First-principles data

rocksalt LaSe in Fm3̄m, cubic was studied in r2SCAN+D3(BJ)-ATM, where its DOS near EF (about ±0.4 eV) equals 0.540 states/eV per atom.
A neutral Pt vacancy in Sr2CaPt6PdB2 in P-1 (36-atom cell) was studied in HSE06, where its DOS near EF (about ±0.4 eV) equals 0.189 states/eV per atom.
K₂SrZn₂SeS₃ in Cm, monoclinic was studied in SevenNet-0+D3(BJ) (machine-learned potential), where its shear modulus (VRH average) equals 13.09 GPa, its VRH-averaged elastic modulus E equals 33.99 GPa, its maximum phonon frequency at Γ (simulation cell) equals 295.6 cm-1, its ΔH_mix relative to K₂SrZn₂S₄ (C2/m) and K₂SrZn₂Se₄ (C2/m) equals -1.572 meV atom⁻¹, its Voigt-Reuss-Hill Poisson ratio ν_VRH equals 0.298 and its isotropic aggregate VP equals 3.634 km s⁻¹.
Within HSE06, a (0 0 1) slab of Pd₈CuGe₂ in Immm, orthorhombic (11.5-Å-thick slab) (remark: doubtful: it includes the strain energy of another functional's geometry) is found to have a surface energy σ of 1.37 J m-2.
A (112̄0) slab of ordered Ti₂Ga₀.₅Al₀.₅N in P6̄m2, hexagonal (7.4-Å-thick slab) was studied in PBEsol, where its surface energy σ equals 2.45 J m-2.
Within r2SCAN, neutral V_{Mn} in CrMn₂Al in P4/mmm, tetragonal (32 atoms per supercell) is found to have a DOS near EF (about ±0.4 eV) of 0.863 states/eV per atom, a spin polarization near EF of 16.46 %, a net spin magnetization integrated over the cell of 73.23 Bohr magnetons and a maximum site-projected spin moment of 3.786 Bohr magnetons.
Within r2SCAN+SOC, neutral Al_{Y} in Y₂Au₃Al₄Sn in P4̄m2, tetragonal (40 atoms per supercell) is found to have a DOS near EF (about ±0.4 eV) of 0.288 states/eV per atom.
Within PBEsol, a (0 0 1) slab of FeAuZn in P4/nmm, tetragonal (9.5-Å-thick slab) is found to have a total magnetic moment per atom of 0.73 μ_B/atom.
A (1 1 0) slab of PtCu in Pmc2₁, orthorhombic (11.4-Å-thick slab) was studied in PBEsol, where its DOS near EF (about ±0.2 eV) equals 0.797 states/eV per atom.
Measurements on Si0.5Ge0.5 (alloy, amorphous) find an optical gap of 1.43 eV (film, hydrogenated a-Si,Ge:H, about 50 at.% Ge, magnetron sputtered, Tauc plot). 2H-Si₀.₅Ge₀.₅ was studied in HSE06, where its theoretical energy band gap equals 0.99 eV.
Within PBEsol, HfCu₄Zn₄ in I4/mmm, tetragonal (remark: without LO-TO splitting) is found to have a highest Γ-point phonon frequency of 201 cm-1.
Within HSE06, a (1 0 0) slab of CuAuSn in I4/mmm, tetragonal (8.2-Å-thick slab) (remark: doubtful: the k-mesh, or the interpolation on it, may be too coarse) is found to have a work function φ of 4.38 eV.
Within HSE12, C54 TiGe₂ is found to have a DOS near EF (about ±0.2 eV) of 0.237 states/eV per atom.
Within r2SCAN+SOC, Al_{Nb} in NbAu₂ in P6/mmm, hexagonal (on 1 of 9 sublattice sites) (remark: doubtful) is found to have a ΔE_sub of 0.77 eV.
Ga substituting for In (6-fold site) in In3S4 in I41/amd (1 in 12) was studied in HSE06 (remark: doubtful: it includes the strain energy of another functional's geometry), where its ΔE_sub equals 0.07 eV.
Within PBEsol, an atomically thin sheet of Hf₂TaSn₂Se₁₀ in C2/m, monoclinic (2-layer stack) (remark: doubtful: the cells may differ in a second way, such as a distortion that only some of them made, so their differences needn't come from the stated change) is found to have a work function φ of 5.51 eV.
Within HSE06, Ca_{Sn} in Ta₃Sn in Pm3̄n, cubic (on 1 of 8 sublattice sites) is found to have a ΔE_sub of 4.30 eV.
Within r2SCAN, a (0 0 1) slab of WSTe in F4̄3m, cubic (10.2-Å-thick slab) is found to have a ⟨dNN⟩ of 2.494 Å, a film thickness measured between the outermost atomic centers of 8.832 Å and a shortest interatomic distance of 2.296 Å.
Within r2SCAN, the (110) surface of Hf5Pd3 in P4/mmm (11.4 Å film) is found to have a DOS near EF (about ±0.2 eV) of 0.782 states/eV per atom.
Ta₃W₂Mo₃ in Immm, orthorhombic was studied in TASK, where its theoretical energy band gap equals 0.00 eV.
In experiments on ZnGeN2 (Pna21), the band gap is 3.3 eV (approximate value). Within LDA+U, orthorhombic ZnGeN₂ is found to have a theoretical largest energy gap near the Fermi level of 2.255 eV and a theoretical gap between the highest occupied and lowest unoccupied levels of 2.255 eV.
Within HSE06, a (1 1 0) slab of VN in I4₁md, tetragonal (5.6-Å-thick slab) is found to have a theoretical smallest direct gap of 0.908 eV.
A neutral Ta vacancy in Ta4CuGa in I422 (24-atom cell, from the pure elements) was studied in MACE-MPA-0 (machine-learned potential), where its energy of formation equals 2.87 eV.
The (110) surface of Ca2LaZn3 in P4/mmm (10.2 Å film) was studied in r2SCAN, where its surface energy σ equals 0.74 J m-2.
Measurements on Na3Ca3InP4 (P63mc) find a = 9.358, c = 7.148 Å (200 K, diffraction). Within r2SCAN, Na3Ca3InP4 in P63mc is found to have an a-axis lattice constant of 9.355 Å and a unit-cell parameter c of 7.105 Å.
Within MACE-MPA-0 (machine-learned potential), BaAl₂Se₂Te₂ in Cccm, orthorhombic is found to have a shear modulus (VRH average) of 10.04 GPa, a VRH-averaged elastic modulus E of 26.36 GPa, a Voigt-Reuss-Hill Poisson ratio ν_VRH of 0.312, an isotropic aggregate VP of 2.954 km s⁻¹, a transverse wave speed cT in a polycrystalline solid of 1.543 km s⁻¹ and an elastic-constant Debye temperature TD of 158.6 K.
A (1 0 0) slab of Nb₂WSi₂ in P4/mbm, tetragonal (13.1-Å-thick slab) was studied in WC, where its work function φ equals 4.18 eV.
Neutral V_{F} in a sheet of CuF₃ (32-atom simulation cell, F-rich chemical potentials) was studied in r2SCAN+D3(BJ)-ATM, where its energy of formation equals 2.04 eV.
A neutral B-on-Ga antisite (3-fold site) in GaB3N2P2 in Cm (32-atom cell, from the pure elements) was studied in PET-OMat-S (machine-learned potential) (remark: doubtful: it includes the strain energy of another functional's geometry), where its energy of formation equals -0.58 eV.
Within r2SCAN+SOC, CaIn₃Bi₂ in C2/c, monoclinic (remark: doubtful: it includes the strain energy of another functional's geometry) is found to have an E_f of -0.27 eV/atom.
Within r2SCAN, HfMn₅O₆ in P6̄, hexagonal (remark: not the ground state) is found to have a DOS near EF (about ±0.4 eV) of 0.265 states/eV per atom, a spin polarization near EF of -89.57 %, a maximum site-projected spin moment of 4.397 Bohr magnetons and a ΔH_mix relative to HfO (P6̄2m) and MnO (P6̄2m) of -116.3 meV atom⁻¹.
Within PBEsol, neutral V_{K} in dittmarite-type KH₂CoPO₅ (40 atoms per supercell) is found to have a net spin magnetization integrated over the cell of 13 Bohr magnetons and a maximum site-projected spin moment of 2.668 Bohr magnetons.